Q: What does r2SCAN give for orthorhombic Ni₅ThP₂ (Immm)?
A: The calculated band gap is 0.0 eV.

Q: What does r2SCAN+rVV10 give for orthorhombic Li₂SiO₃ (Cmc2₁)?
A: The net moment is 0.0 μB per atom.

Q: What does r2SCAN+U give for Li2Fe5Si5O16 (P1)?
A: The energy of formation is -2.4 eV per atom.

Q: What does r2SCAN give for tetragonal CuRbO (I4/mmm)?
A: The energy to give off O2 is 5.45 eV per molecule and the mass that the first step gives off as O2 is 3.2 %.

Q: What does r2SCAN give for the orthorhombic Ti₄CN₂(130) surface (Cmcm)?
A: The work function is 3.4 eV.

Task: estimate the r2SCAN+DMFT at 600 K with a fixed double counting, paramagnetic result for Fe8Al3 (R-3m).
Answer: paramagnet's gap by DMFT 0.0 eV, largest instantaneous local moment along one axis by DMFT 2.54 μB and lasting local moment by DMFT 2.19 μB

Task: estimate the r2SCAN result for monoclinic SnAu₂MgS₄ (P2).
Answer: shear modulus 12 GPa and Young's modulus 31 GPa

Task: estimate the HSE06 result for trigonal Nb₄Sr₅O₁₅ (P3̄c1).
Answer: calculated least direct gap 4.50 eV, density 5.48 g/cm³ and energy above competing phases -5 meV/atom
In the lab, Nb4Sr5O15 (P-3c1) shows a band gap of 4.04 eV (powder, diffuse reflectance onset). In the lab, Nb4Sr5O15 (phase not stated) shows a density of 5.49 g/cm³ (from XRD lattice parameters).